{"compound": "Ge7C", "space_group": "P3m1", "method": "PET-OMAD-S (machine-learned potential)", "bulk modulus [GPa]": 75}
{"compound": "1T-HfSe2", "space_group": "P-3m1", "system": "sheared by +1.5% between the [11-20] and [0001] axes", "method": "hybrid DFT (HSE06)", "calculated smallest direct gap [eV]": 2.154, "measured": "unstrained HfSe2 (1T, P-3m1): smallest direct gap 2.02 eV (reflectivity)"}
{"compound": "WMo2VS8", "space_group": "Pmm2", "method": "GFN1-xTB (tight binding)", "remark": "doubtful: it relaxed to a cell whose proportions differ from the given one's by over 8%", "density of states within about 0.4 eV of the Fermi level [states/eV per atom]": 0.393, "shear modulus (Hill average) [GPa]": 22.43, "Young's modulus (Hill average) [GPa]": 58.54, "Poisson's ratio (Hill average)": 0.305}
{"compound": "Ir2CoAl3", "space_group": "C2/m", "method": "DFT (r2SCAN)", "magnetic moment [μB per atom]": 0.10}
{"compound": "CrMnZnAl9", "space_group": "P-6m2", "method": "DFT-PBE", "magnetic moment [μB per atom]": 0.23}
{"compound": "ordered HgSe0.5Te0.5", "space_group": "Amm2", "method": "MS2", "calculated band gap [eV]": 0.00}
{"compound": "LaHg2", "space_group": "P6/mmm", "method": "revPBE+D3(BJ)", "volume [Å³ per atom]": 25.3, "measured": "volume 25.83 Å³/atom (diffraction)"}
{"compound": "FePdCo2", "space_group": "I4/mmm", "system": "+2.4% equibiaxial strain in (001)", "method": "DFT (LDA)", "density of states within about 0.2 eV of the Fermi level [states/eV per atom]": 1.123, "mean Fermi velocity [10⁵ m/s]": 2.901, "spin polarisation near the Fermi level [%]": -70.16, "largest spin moment on one atom [μB]": 2.673}
{"compound": "Pt3NiAl4", "space_group": "R3", "system": "ε_biax = +1% in the (0001) plane, all other strains zero", "method": "EAM (force field)", "lowest optical phonon at the zone centre (negative if imaginary) [cm⁻¹]": 48.74}
{"compound": "Ta2NbCN2", "space_group": "Imm2", "method": "PET-OMat-S (machine-learned potential)", "shear modulus (Hill average) [GPa]": 160.4, "Young's modulus (Hill average) [GPa]": 405.0}
{"compound": "ordered Si2.5Ge0.5C2", "space_group": "R3m", "method": "DFT (r2SCAN)", "remark": "doubtful: it includes the strain energy of another functional's geometry", "formation energy [eV per atom]": -0.03}
{"compound": "Li2TiMoO6", "space_group": "R3", "method": "DFT-PBE", "remark": "doubtful", "electron effective mass [electron masses]": 2.48}